Relaxed structures from a DFT study of interstitial Cl in La2O3 (Ia-3)

They can include metastable forms and reference structures, such as a clean host or a free molecule. Learned potentials proposed many of the starting structures, and made any amorphous part.

A periodic cell (ClLa32O48, net moment 1 μB), relaxed in HSE06:
81
Lattice="0 0 -11.3787 0 11.3787 0 11.3787 0 0" pbc="T T T"
La 8.582 2.522 -11.375
La 0.025 5.686 -11.376
La 8.578 8.196 -11.363
La 5.744 11.369 -11.358
O 4.132 1.48 -10.283
O 7.322 4.252 -10.23
O 1.627 7.161 -10.216
O 9.855 9.896 -10.239
O 1.503 10.296 -9.978
O 10.255 1.571 -9.935
O 1.188 4.094 -9.925
O 6.872 7.287 -9.896
O 7.194 1.167 -9.79
O 4.256 4.537 -9.815
O 9.954 6.842 -9.783
O 4.526 9.812 -9.829
La 5.719 2.86 -8.9
La 0.101 8.554 -8.847
La 3.047 0.086 -8.674
La 8.925 11.36 -8.563
La 2.515 5.643 -8.542
La 8.243 5.684 -8.535
La 0.009 2.839 -8.21
La 5.772 8.482 -8.236
O 1.514 1.301 -7.338
O 9.911 4.502 -7.274
O 4.203 6.899 -7.283
O 7.163 10.229 -7.295
O 4.614 1.624 -7.183
O 6.871 4.094 -7.154
O 1.03 7.043 -7.186
O 10.182 9.749 -7.18
O 1.673 9.809 -7.215
O 9.809 1.427 -6.865
O 7.28 7.15 -6.868
O 1.615 4.208 -6.821
Cl 4.064 10.077 -6.407
La 0.165 11.248 -5.786
La 6.065 0.324 -5.686
La 2.92 2.507 -5.707
La 8.594 3.202 -5.693
La 11.331 5.598 -5.677
La 5.692 5.694 -5.684
La 2.592 7.954 -5.655
La 8.562 8.87 -5.683
O 4.142 4.235 -4.507
O 9.766 7.127 -4.508
O 7.457 1.566 -4.393
O 1.602 9.8 -4.385
O 1.265 1.515 -4.264
O 10.218 4.058 -4.21
O 4.511 7.236 -4.213
O 6.915 9.909 -4.242
O 4.4 1.211 -4.115
O 7.169 4.569 -4.114
O 1.402 6.747 -4.059
O 9.964 10.194 -4.122
La 5.747 2.893 -3.113
La 11.368 8.53 -3.138
La 2.595 11.34 -2.885
La 3.217 5.68 -2.817
La 8.878 5.68 -2.822
La 8.29 11.365 -2.794
La 5.712 8.555 -2.562
La 0.058 2.817 -2.543
O 9.961 1.191 -1.603
O 1.494 4.508 -1.581
O 7.17 6.866 -1.592
O 4.29 10.202 -1.565
O 4.563 4.131 -1.45
O 1.206 9.78 -1.479
O 6.889 1.576 -1.419
O 10.222 7.261 -1.431
O 1.639 1.453 -1.213
O 9.848 4.218 -1.159
O 4.161 7.163 -1.167
O 7.318 9.904 -1.151
La 0.027 11.368 -0.069
La 2.865 3.179 -0.024
La 5.716 5.709 -0.006
La 2.884 8.87 -0.019

A periodic cell (ClLa32O48, net moment 1 μB), relaxed in DD-RSH-CAM with forces of up to 0.11 eV/Å left:
81
Lattice="0 0 -11.3787 0 11.3787 0 11.3787 0 0" pbc="T T T"
La 8.584 2.516 -11.374
La 0.022 5.683 -11.377
La 8.579 8.192 -11.366
La 5.74 11.374 -11.361
O 4.13 1.483 -10.281
O 7.32 4.248 -10.225
O 1.619 7.161 -10.214
O 9.853 9.896 -10.236
O 1.501 10.29 -9.977
O 10.254 1.567 -9.934
O 1.192 4.099 -9.923
O 6.875 7.282 -9.895
O 7.192 1.168 -9.796
O 4.257 4.534 -9.814
O 9.95 6.839 -9.789
O 4.523 9.818 -9.828
La 5.721 2.857 -8.899
La 0.091 8.546 -8.852
La 3.047 0.092 -8.677
La 8.928 11.362 -8.557
La 2.512 5.648 -8.54
La 8.241 5.678 -8.534
La 0.009 2.84 -8.206
La 5.78 8.476 -8.237
O 1.512 1.307 -7.338
O 9.913 4.502 -7.266
O 4.208 6.901 -7.278
O 7.163 10.225 -7.291
O 4.611 1.618 -7.184
O 6.872 4.096 -7.151
O 1.039 7.049 -7.181
O 1.656 9.828 -7.23
O 10.179 9.755 -7.18
O 9.815 1.429 -6.866
O 7.284 7.149 -6.873
O 1.613 4.21 -6.824
Cl 4.063 10.075 -6.418
La 0.161 11.251 -5.786
La 6.063 0.317 -5.681
La 2.919 2.504 -5.707
La 8.593 3.204 -5.691
La 11.335 5.601 -5.68
La 5.696 5.695 -5.681
La 8.566 8.877 -5.682
La 2.599 7.954 -5.648
O 4.148 4.235 -4.507
O 9.773 7.128 -4.507
O 7.451 1.562 -4.399
O 1.595 9.802 -4.389
O 1.267 1.511 -4.267
O 10.219 4.061 -4.213
O 4.508 7.23 -4.21
O 6.922 9.908 -4.24
O 4.399 1.214 -4.119
O 7.17 4.564 -4.115
O 1.408 6.754 -4.064
O 9.967 10.194 -4.122
La 5.745 2.891 -3.121
La 11.367 8.532 -3.144
La 2.584 11.341 -2.882
La 3.222 5.677 -2.818
La 8.884 5.682 -2.826
La 8.285 11.366 -2.796
La 5.715 8.553 -2.551
La 0.059 2.817 -2.537
O 9.959 1.193 -1.603
O 1.495 4.506 -1.577
O 7.173 6.864 -1.587
O 4.289 10.197 -1.563
O 4.563 4.132 -1.453
O 1.208 9.783 -1.479
O 6.893 1.574 -1.422
O 10.221 7.259 -1.431
O 1.633 1.453 -1.209
O 9.85 4.218 -1.164
O 4.165 7.159 -1.166
O 7.315 9.907 -1.151
La 0.025 11.364 -0.067
La 2.866 3.187 -0.024
La 5.718 5.706 -0.005
La 2.885 8.873 -0.017

A periodic cell (ClLa32O48, atomic moments summing to 0.9 μB), relaxed in r2SCAN:
81
Lattice="0 0 -11.3787 0 11.3787 0 11.3787 0 0" pbc="T T T"
La 8.538 2.533 -11.364
La 5.692 5.694 -11.356
La 2.828 3.114 -11.304
La 0.004 5.739 -11.329
La 8.571 8.242 -11.317
La 0.137 0.146 -11.24
O 4.353 1.513 -10.368
O 7.296 4.249 -10.195
O 1.601 7.175 -10.158
O 9.872 9.959 -10.12
O 4.626 9.758 -9.975
O 10.072 1.641 -9.862
O 1.091 4.196 -9.884
O 6.88 7.281 -9.888
O 7.169 1.134 -9.754
O 4.222 4.539 -9.757
O 1.585 10.175 -9.79
O 1.552 1.611 -9.74
O 9.945 6.922 -9.717
La 5.739 2.875 -8.864
La 3.427 0.016 -8.788
La 0.041 8.605 -8.769
La 8.86 0.001 -8.465
La 2.513 5.688 -8.492
La 8.223 5.716 -8.514
La 11.329 2.866 -8.267
La 5.691 8.509 -8.173
O 9.914 4.56 -7.263
Cl 1.366 0.557 -7.162
O 4.488 1.615 -7.183
O 4.2 6.856 -7.232
O 7.138 10.191 -7.243
O 6.846 4.133 -7.128
O 1.169 7.255 -7.099
O 10.155 9.799 -6.966
O 4.14 9.914 -6.877
O 9.768 1.483 -6.77
O 1.578 4.127 -6.844
O 7.245 7.132 -6.818
La 8.517 3.215 -5.667
La 0.003 5.669 -5.652
La 5.657 5.698 -5.67
La 2.806 8.272 -5.673
La 5.688 11.376 -5.694
La 2.896 2.546 -5.602
La 8.477 8.784 -5.626
La 10.995 0.017 -5.253
O 7.305 1.46 -4.519
O 4.09 4.214 -4.5
O 9.791 7.091 -4.491
O 1.435 9.92 -4.453
O 1.133 1.619 -4.223
O 10.205 4.098 -4.196
O 4.503 7.295 -4.219
O 6.795 9.807 -4.214
O 4.239 1.175 -4.101
O 7.124 4.548 -4.067
O 1.471 6.833 -4.077
O 9.784 10.033 -3.883
La 5.698 2.854 -3.134
La 0.013 8.467 -3.075
La 8.172 0.004 -2.782
La 3.174 5.684 -2.801
La 8.847 5.678 -2.793
La 2.512 11.363 -2.838
La 0.021 2.89 -2.473
La 5.693 8.514 -2.508
O 9.955 1.181 -1.588
O 4.252 10.201 -1.606
O 6.877 1.591 -1.464
O 1.473 4.57 -1.523
O 7.16 6.856 -1.54
O 4.559 4.111 -1.444
O 10.198 7.263 -1.397
O 1.182 9.812 -1.411
O 1.642 1.498 -1.274
O 4.11 7.136 -1.152
O 7.323 9.897 -1.159
O 9.807 4.248 -1.112
La 2.849 8.836 -0.014
La 5.787 11.362 -0.044
